Simulation summary

compound; symmetry; system; functional; remark; result; lab value
HfO4Sn; Cmmm, No. 65; under biaxial strain of -2.25% in the (100) plane, other dimensions fixed; PBEsol; -; calculated minimum direct band gap 2.627 eV; -
HfAg5; P4/mmm; -; LDA; -; E_f 0.00 eV/atom; -
C2NTi3; I4/mmm, No. 139; -; PET-OMAD-S (machine-learned potential); without LO-TO splitting; top zone-centre optical mode 657 cm^-1; -
Co5Rh; P4/mmm, No. 123; -; PBEsol; -; "transverse wave speed c_T in a polycrystalline solid 3.363 km s⁻¹; Debye temperature derived from elastic moduli 501.7 K"; -
NaH3N3C3O3Cl; R3m, No. 160; under biaxial strain of -2.25% in the (0001) plane, other dimensions fixed; LDA; -; mean in-plane normal stress in the tension-positive convention -2.283 GPa; -
CaIrO3-type magnesium metagermanate; -; (010) plane strained biaxially by +1%; r²SCAN; -; cell volume per atom 9.2 Å³ per atom; unstrained MgGeO3 (C2/c): volume = 10.88 Å³/atom (293 K, diffraction)
GeRu2; Fm-3m, No. 225; -; PET-MAD-S 1.6 (machine-learned potential); -; cell volume per atom 15.6 Å³ per atom; -
B11 CuTi; -; -; r2SCAN+D3(BJ); -; "density of states within about 0.2 eV of the Fermi energy 0.568 states/eV per atom; avg. Fermi velocity v_F 4.024 10⁵ m/s"; -
ordered In0.25Ga0.75Te0.75S0.25; P3m1, No. 156; -; PET-OMAD-S+D3(BJ) (machine-learned potential); -; "Hill shear modulus 20.16 GPa; Young's modulus (Voigt–Reuss–Hill average) 50.85 GPa; elastic modulus C11 76.76 GPa; elastic modulus C12 24.79 GPa; elastic modulus C13 15.99 GPa; elastic modulus C33 57.31 GPa"; -
RbMg4PAs2; P4/mmm; -; HSE06; -; calculated minimum direct band gap 2.052 eV; -
AlAs2Ga2P; I-4m2, No. 119; at a pressure of 0.5 GPa; PET-OMat-S (machine-learned potential); -; "Tr(κ_L)/3 at 300 K 34.22 W/(m K); κ_lat ⊥ c at 300 K 38.44 W/(m K); orientation-averaged phonon thermal conductivity at 300 K for isotopically pure material 34.92 W/(m K)"; -
BaS2; I4/mcm; +1.5% biaxial strain in the (001) plane; r²SCAN; -; cell volume per atom 28.3 Å³ per atom; unstrained BaS2 (C2/c): volume = 29.04 Å³/atom (diffraction)